Calculated properties

We ran r²SCAN on monoclinic Al2 B1 N1 P2 (Cm) (remark: without LO-TO splitting) and found that its top zone-centre optical mode is 835 cm-1.

When TaPt6Sn (P4/mmm) is calculated with HSE06 (remark: without LO-TO splitting), the top zone-centre optical mode is 177 cm-1.

We ran PBEsol on tetragonal Ag1 B2 Cu1 S4 (I4̄) (+1.2% equibiaxial strain in (100)) (remark: without LO-TO splitting) and found that its top zone-centre optical mode is 641 cm-1.

When Sc2SSe2 (Immm) is calculated with PBEsol (remark: without LO-TO splitting), the top zone-centre optical mode is 294 cm-1.

When orthorhombic Al1 Hf2 Ni1 (Pmm2) is calculated with HSE06 (remark: without LO-TO splitting), the top zone-centre optical mode is 338 cm-1.

When monoclinic Ir1 Sn1 Te1 (P2₁/c) (using the IrSnSe cell parameters) is calculated with SevenNet-0+D3(BJ) (machine-learned potential) (remark: without LO-TO splitting), the top zone-centre optical mode is 249 cm-1.

When Fe2GeS4 (I-42m) is calculated with PBEsol (remark: without LO-TO splitting), the top zone-centre optical mode is 371 cm-1.

When cubic Au4 In7 Pd1 (P4̄3m) is calculated with PBEsol (remark: without LO-TO splitting), the top zone-centre optical mode is 160 cm-1.

When tetragonal Br1 La3 O4 (P4/mmm) (using the Ac₃O₄Br cell parameters) is calculated with PBEsol (remark: without LO-TO splitting), the top zone-centre optical mode is 486 cm-1.

We ran PBEsol on rhombohedral Pb3 Se4 Sn1 (R3̄m) (biaxially strained by -3% in the (0001) plane, cell otherwise fixed) (remark: without LO-TO splitting) and found that its top zone-centre optical mode is 170 cm-1.

We ran r²SCAN on Hf4PdPt3Ge4 (P-43m) (remark: without LO-TO splitting) and found that its top zone-centre optical mode is 212 cm-1.

When trigonal S2 Se4 W2 Zr1 (P3̄m1) is calculated with r²SCAN+rVV10 (remark: without LO-TO splitting), the top zone-centre optical mode is 340 cm-1.

When NbF2Cl2 (P2/c) (at 4.5 GPa) is calculated with r²SCAN+rVV10 (remark: without LO-TO splitting), the top zone-centre optical mode is 537 cm-1.

When tetragonal Cl5 Rb2 Sc1 (P4/mmm) (using the Cs₂ScCl₅ cell parameters) is calculated with r²SCAN (remark: without LO-TO splitting), the top zone-centre optical mode is 311 cm-1.

We ran LDA on trigonal O6 Os2 Sr1 (P3̄1m) (+1% equibiaxial strain in (0001)) (remark: without LO-TO splitting) and found that its top zone-centre optical mode is 684 cm-1.

When rutile vanadium dioxide is calculated with r²SCAN (remark: without LO-TO splitting), the top zone-centre optical mode is 645 cm-1. As measured, VO2 (low-temperature phase, P21/c) has a highest zone-centre phonon of 710 cm⁻¹ (infrared-active, E perpendicular to a_m, infrared spectroscopy).

We ran vdW-DF3-opt2 on cubic Mn1 Mo2 W1 (F4̄3m) (remark: without LO-TO splitting) and found that its top zone-centre optical mode is 244 cm-1.

We ran PET-OMAD-S (machine-learned potential) on hexagonal Hf2 N6 Nb1 V3 (P6̄m2) (remark: without LO-TO splitting) and found that its top zone-centre optical mode is 688 cm-1.

We ran r²SCAN on tetragonal Au1 F1 Ra1 Se1 (P4/nmm) (remark: without LO-TO splitting) and found that its top zone-centre optical mode is 247 cm-1.

When TaCrC (P3m1) (-0.75% biaxial strain in the (11-20) plane) is calculated with r²SCAN (remark: without LO-TO splitting), the top zone-centre optical mode is 675 cm-1.

We ran PBEsol on Mg6SnPbNF (F-43m) (remark: without LO-TO splitting) and found that its top zone-centre optical mode is 481 cm-1.

We ran rVV10 on rhombohedral Au1 Te2 Y1 (R3m) (using the AgYTe₂ cell parameters) (remark: without LO-TO splitting) and found that its top zone-centre optical mode is 208 cm-1.

When tetragonal Cu1 Mo2 Ti2 (I4/mmm) is calculated with PET-OMat-S (machine-learned potential) (remark: without LO-TO splitting), the top zone-centre optical mode is 268 cm-1.

When rhombohedral perovskite potassium niobium oxide (+4.5% uniaxial strain parallel to [112̄0]) is calculated with r²SCAN (remark: without LO-TO splitting), the top zone-centre optical mode is 626 cm-1. Experimentally, unstrained KNbO3 (R3m) has a highest zone-centre phonon of 600 cm⁻¹ (A1(TO) frequency).

We ran MACE-MPA-0 (machine-learned potential) on InGaTe2 (I4/mcm) (-1% uniaxial strain along [100]) (remark: without LO-TO splitting) and found that its top zone-centre optical mode is 209 cm-1.

We ran HSE06 on monoclinic Cu2 Na2 Se4 Zr1 (C2/m) (using the Na₂Cu₂ZrS₄ cell parameters) (remark: without LO-TO splitting) and found that its top zone-centre optical mode is 251 cm-1.

When orthorhombic CrB₄ (chromium tetraboride) (Immm) is calculated with PBEsol (remark: without LO-TO splitting), the top zone-centre optical mode is 962 cm-1.

When cubic Hf1 In3 N4 (Pm3̄m) (biaxially strained by +1.6% in the (110) plane, cell otherwise fixed) is calculated with MACE-MPA-0 (machine-learned potential) (remark: without LO-TO splitting), the top zone-centre optical mode is 384 cm-1.

When cubic Co1 Ni4 Zr1 (F4̄3m) (2.5 GPa) is calculated with PET-OMat-S (machine-learned potential) (remark: without LO-TO splitting), the top zone-centre optical mode is 403 cm-1.

We ran MACE-MPA-0 (machine-learned potential) on VCuAl (P4/nmm) (remark: without LO-TO splitting) and found that its top zone-centre optical mode is 323 cm-1.

We ran LDA on hexagonal S1 Zr2 (P6₃/mmc) (remark: without LO-TO splitting) and found that its top zone-centre optical mode is 335 cm-1.

When rhombohedral ordered BaGa₀.₅Al₀.₅ (R3m) (+3% equibiaxial strain in (0001)) is calculated with HSE06 (remark: without LO-TO splitting), the top zone-centre optical mode is 270 cm-1.